Simulation summary

| formula | space group | system | measured | functional | remark | result |
|---|---|---|---|---|---|---|
| Cu2In2SiS6 | Cc | neutral In vacancy (site 1 of 2), 44-atom cell | - | HSE06 | - | calculated largest gap near EF 1.053 eV; calculated HOMO-LUMO gap 0.272 eV; net spin magnetic moment per cell 1 μB; highest spin magnetic moment among all atomic sites 0.321 μB |
| In4Al4PAs7 | R3m | neutral In vacancy (site 4 of 4), 48-atom cell | - | HSE06 | doubtful: the run may have ended in a false, metastable or unconverged electronic or spin state | calculated largest gap near EF 0.506 eV; calculated HOMO-LUMO gap 0.000 eV |
| CsAuI4O12 | C2 | neutral I vacancy (site 1 of 2), 36-atom cell | undoped CsAuI4O12 (C2): band gap 2.6 eV | HSE06 | - | calculated largest gap near EF 2.366 eV; calculated HOMO-LUMO gap 2.366 eV; net spin magnetic moment per cell 1 μB; highest spin magnetic moment among all atomic sites 0.473 μB |
| GaAl3N4 | P21, #4 | - | Al0.75Ga0.25N (alloy, wurtzite, P63mc): band gap 5.25 eV (film, 300 K, deep-UV photoluminescence) | r²SCAN | - | calculated largest gap near EF 4.184 eV; calculated HOMO-LUMO gap 4.184 eV |
| titanium(IV) oxide-II | - | In replacing Ti (In_Ti), 1 of 16 replaced | TiO2 (Pbcn): band gap 3.18 eV (powder, nanostructure, valence-loss EELS and UV-VIS diffuse reflectance) | HSE06 | - | calculated largest gap near EF 3.668 eV; calculated HOMO-LUMO gap 0.215 eV; net spin magnetic moment per cell 0.999 μB; highest spin magnetic moment among all atomic sites 0.302 μB |
| ferroelectric lithium metaniobate | - | In replacing Nb (In_Nb), 1 of 8 replaced | undoped LiNbO3 (ferroelectric, R3c): optical gap 3.78 eV (direct, optical absorption) | PBEsol | - | calculated largest gap near EF 3.165 eV; calculated HOMO-LUMO gap 0.146 eV |
| digallium pentatelluride (Ga2Te5) | I4/m, #87 | Hf replacing Ga (Hf_Ga), 1 of 8 replaced | Ga2Te5 (I4/m): smallest direct gap 1.36 eV (film, optical absorption corrected for scattering) | HSE06 | - | calculated largest gap near EF 1.481 eV; calculated HOMO-LUMO gap 0.000 eV |
| BaCuPS4 | I-4, #82 | - | - | HISS | - | calculated largest gap near EF 3.696 eV; calculated HOMO-LUMO gap 3.696 eV |
| Zn4SeTe3 | P3m1 | - | - | PBEsol | - | calculated largest gap near EF 0.613 eV; calculated HOMO-LUMO gap 0.613 eV |
| Si2Se | - | isolated sheet | - | HSE06 | - | calculated largest gap near EF 0.700 eV; calculated HOMO-LUMO gap 0.700 eV |
| In4GaAl2P7 | Imm2, #44 | neutral Ga antisite on the Al site (Ga_Al) (site 1 of 2), periodic cell with 28 atoms | - | DD-r2SCANH | - | calculated largest gap near EF 2.094 eV; calculated HOMO-LUMO gap 2.094 eV |
| In2Ga2Al3P7 | P1, #1 | - | - | TM | - | calculated largest gap near EF 1.466 eV; calculated HOMO-LUMO gap 1.466 eV |
| triclinic CaGe2O5 | - | - | - | TASK | - | calculated largest gap near EF 4.425 eV; calculated HOMO-LUMO gap 4.425 eV |
| Sn4Ge2STe5 | P3m1, #156 | neutral Sn vacancy (V_Sn) (site 2 of 4), periodic cell with 36 atoms | - | LDA | - | calculated largest gap near EF 0.454 eV; calculated HOMO-LUMO gap 0.000 eV |
| Be2H4BNO3F2 | R3, #146 | neutral native Be interstitial (Be_i), periodic cell with 52 atoms | undoped Be2H4BNO3F2 (R32): optical gap 8.12 eV (UV absorption edge) | LDA | - | calculated largest gap near EF 5.207 eV; calculated HOMO-LUMO gap 5.207 eV |
| NbSeO5 | P1, #1 | Bi replacing Nb (Bi_Nb) (6-fold site), 1 of 4 replaced | - | r2SCANh | - | calculated largest gap near EF 2.683 eV; calculated HOMO-LUMO gap 2.683 eV |
| Sn2TiO4 | P42/mbc, #135 | - | band gap 1.5 eV (powder, surface photovoltage spectroscopy) | HSE06 | - | calculated largest gap near EF 1.962 eV; calculated HOMO-LUMO gap 1.962 eV |
| hexagonal barium metatitanate | P63/mmc, #194 | Se replacing O (Se_O) (site 1 of 2), 1 of 18 replaced | undoped BaTiO3 (tetragonal, P4mm): band gap 3.3 eV | HSE06 | - | calculated largest gap near EF 1.794 eV; calculated HOMO-LUMO gap 1.794 eV |
| CsCdBiBr6 | P312 | Al substituting for Cd, 1 in 6 | - | PBEsol | doubtful: the moment doesn't fit the electron count, so bands are partly filled on this k-mesh | calculated largest gap near EF 2.979 eV; calculated HOMO-LUMO gap 0.000 eV |
| MnIn2GeO6 | R3 | Sb substituting for Mn, 1 in 4 | - | HSE06 | doubtful: the moment doesn't fit the electron count, so bands are partly filled on this k-mesh | calculated largest gap near EF 2.063 eV; calculated HOMO-LUMO gap 0.000 eV; net spin magnetic moment per cell 15 μB; highest spin magnetic moment among all atomic sites 4.575 μB |
| enargite-type copper selenophosphate | - | Pt replacing Cu (Pt_Cu) (site 2 of 2), 1 of 12 replaced | undoped Cu3PSe4 (Pmn21): band gap 1.35 eV (optical band gap) | SCAN+rVV10 | - | calculated largest gap near EF 0.293 eV; calculated HOMO-LUMO gap 0.000 eV |
| GeBi2Te4 | R-3m, #166 | Ag replacing Ge (Ag_Ge), 1 of 4 replaced | undoped GeBi2Te4 (trigonal, R-3m): band gap 0.19 eV | LDA | - | calculated largest gap near EF 0.684 eV; calculated HOMO-LUMO gap 0.000 eV |
| CsK2CoO2 | I4/mmm | Rb substituting for Cs, 1 in 5 | - | PBEsol+U | - | calculated largest gap near EF 1.417 eV; calculated HOMO-LUMO gap 1.417 eV |
| Mg4Cd4S2AsTe5 | P2, #3 | middle dopant–dopant configuration | - | HSE06 | - | calculated largest gap near EF 1.097 eV; calculated HOMO-LUMO gap 0.569 eV; net spin magnetic moment per cell 1.999 μB; highest spin magnetic moment among all atomic sites 0.325 μB |